## orthorhombic ordered Ta₀.₅Nb₀.₅Mo in Pmmm, no. 47
PET-OMat-S (machine-learned potential) results
bulk elastic modulus: 216 GPa

## triclinic ordered ZnSn₀.₅Si₀.₂₅Ge₀.₂₅N₂ in P1, no. 1, -3% biaxial strain in the (001) plane, other dimensions held
r²SCAN results
CBM effective mass: 0.19 m0

## beta-LaSc₃B₄O₁₂ in R32, no. 155, -2% uniaxial strain along [1-100]
GGA-PBEsol results
mean strain normal to the load axis: 0.789 %

## orthorhombic ordered Sc₀.₂₅In₀.₂₅Al₀.₂₅Ga₀.₂₅N in Imma, no. 74, -0.8% biaxial strain in the (010) plane
PET-OMat-S (machine-learned potential) results
strain energy Es: 1.881 meV/atom
average in-plane stress (σxx + σyy)/2 (tensile > 0): -3.535 GPa

## trigonal Sn₃O in P312, no. 149
GGA-PBE results
D(E) averaged from about 0.4 eV below to about 0.4 eV above EF: 0.385 states/eV per atom

## tetragonal VSi₂ in I4/mmm, no. 139
GGA-PBE results
atomic volume: 12.8 Å³ per atom
observed: VSi2 (P6422): volume = 12.82 Å³/atom (diffraction)

## ScTaSe2Te2 in P3m1, -1% uniaxial strain along [11-20]
rev-vdW-DF2 results
computed bandgap: 0.00 eV

## Ga2SeS in Pmn21
GGA-PBE results
reciprocal of the direction-averaged inverse hole effective mass: 0.831 m0

## Fe2Co3Au3 in Pmmm
GGA-PBEsol results
D(E) averaged from about 0.2 eV below to about 0.2 eV above EF: 0.854 states/eV per atom
spin polarization near the Fermi level: -64.53 %
maximum atom-resolved spin moment: 2.935 μB

## YCI, 2D slab
DFT-LDA results
E_vac − EF: 4.64 eV

## BiSb3Se2Te4 in Imm2, at 1 GPa
GGA-PBEsol results
computed bandgap: 0.00 eV

## trigonal Ga₅AlAs₅Sb in P3m1, no. 156
GGA-PBE results
formation energy per atom: -0.31 eV per atom

## tetragonal AgScTe₂ in I-42d, no. 122, at 1 GPa
PET-OMat-S (machine-learned potential) results
enthalpy relative to the P-4m2 phase: -1.91 meV/atom

## monoclinic AgCrS₂ in C2/m, no. 12
GGA-PBE results
maximum atom-resolved spin moment: 2.477 μB
observed: AgCrS2 (R3m): ordered moment = 2.66 μB (for Cr, at 1.5 K, by neutron diffraction, on a powder)

## trigonal ordered FeSe₀.₅Te₀.₅ in P3m1, no. 156
PW91 results
remark: doubtful: it includes the strain energy of another functional's geometry
formation energy per atom: 0.06 eV per atom

## monoclinic Fe₂CoNiB₄ in Pm, no. 6
GGA-PBEsol results
D(E) averaged from about 0.2 eV below to about 0.2 eV above EF: 0.496 states/eV per atom
spin polarization near the Fermi level: -55.32 %
maximum atom-resolved spin moment: 0.675 μB

## CaCu5-type LaCo₅ in P6/mmm, no. 191, -1.5% uniaxial strain along [1-100]
PET-OMat-S (machine-learned potential) results
strain energy Es: 0.676 meV/atom
σ_uniaxial (tensile > 0): -1.100 GPa

## hexagonal In₂PCl in P-6m2, no. 187, at 2 GPa
rev-vdW-DF2 results
change in cell volume: -10.53 %

## fluorite CdF2 in Fm-3m, at 8 GPa
PBE+D3 results
computed bandgap: 3.18 eV
observed: CdF2 (Fm-3m) at ambient pressure: band gap = 8.0 eV (approximate)

## hexagonal Ni₆GeSi₂ in P-62m, no. 189
DFT-LDA results
formation energy per atom: -0.53 eV per atom

## tetragonal Pd₃Bi₂AlCl₂ in I-4m2, no. 119
rev-vdW-DF2 results
D(E) averaged from about 0.2 eV below to about 0.2 eV above EF: 0.317 states/eV per atom

## monoclinic ZrPt₇Si₅Ge₃ in Pm, no. 6
PET-OMat-S (machine-learned potential) results
min. optical phonon freq. at Γ (imag. as negative): 30.30 cm^-1

## hexagonal Co₅Pd₃ in P-6m2, no. 187
MACE-MPA-0 (machine-learned potential) results
GH: 68.18 GPa
E_Hill: 181.2 GPa
C11: 292.7 GPa
C12: 147.8 GPa
C13: 100.7 GPa
C33: 307.0 GPa

## rhombohedral AlCu in R-3m, no. 166, on the lattice of PtCu
GGA-PBEsol results
in-plane ρλ product: 7.494 10⁻¹⁶ Ω m²
ρ0 × λ (∥ c): 9.871 10⁻¹⁶ Ω m²